Simulation summary

LiMgMn2GeAs in P4mm was studied in r2SCAN, where its volume equals 17 Å³/atom.

Within r2SCAN, Zn4Si in R-3m (no spin) is found to have a volume of 15 Å³/atom.

B2 Ta3 in P4/mbm was studied in r2SCAN, where its volume equals 13 Å³/atom.

Within r2SCAN, N5 Ta1 Y4 in C2/m is found to have a volume of 13 Å³/atom.

Within r2SCAN, Ga4 Hf5 O16 in C2/m is found to have a volume of 12 Å³/atom.

CsRbZnTiO4 in I-4 was studied in r2SCAN, where its volume equals 18 Å³/atom.

Al6 Co1 in Cmcm was studied in r2SCAN, where its volume equals 15 Å³/atom.

Within HSE06+D3, Li2S in P63/mmc is found to have a volume of 14 Å³/atom. Experimentally, Li2S (Fm-3m) has a volume of 15.62 Å³/atom (diffraction).